Within PBE+D3(BJ), TaWSe3Te (space group No. 156) is found to have an energy of formation of -0.51 eV/atom.

Within PBEsol, MoFeCuMg (space group No. 99) is found to have a net moment of 0.59 μB/atom.

Within r2SCAN, CaNb2O6 (space group No. 146) is found to have a mean electron mass of 2.58 m_e.

Within CHGNet 0.3.0+D3(BJ) (machine-learned potential), Sb2Te3 (space group No. 166) (at 3 GPa) is found to have a volume of 29.6 Å³/atom. In experiments on Sb2Te3 (R-3m) at ambient pressure, the volume is 31.24 Å³/atom (diffraction).

Within PBE+D3(BJ), Hf4SSe6Te (space group No. 6) is found to have a lattice constant a of 6.425 Å, a lattice constant b of 3.715 Å, a lattice constant c of 12.32 Å, a density of 7.606 g/cm³, a mean distance to the nearest neighbour of 2.645 Å and a β of the conventional cell of 90.00 °.

Nb2O2F3 (space group C2/c) (+1% biaxial strain in the (001) plane) was studied in PBEsol, where its volume equals 12.9 Å³/atom. Experiment gives unstrained Nb2O2F3 (C2/c) a volume of 12.79 Å³/atom (296 K, diffraction).

CoAgSi2As2 (space group No. 160) was studied in MACE-MPA-0 (machine-learned potential) (remark: without LO-TO splitting), where its top optical phonon equals 277 cm-1.

Within PET-OMat-S (machine-learned potential), PtPdSi2 (space group No. 31) ((001) plane strained biaxially by -1.6%) is found to have a volume of 15.0 Å³/atom.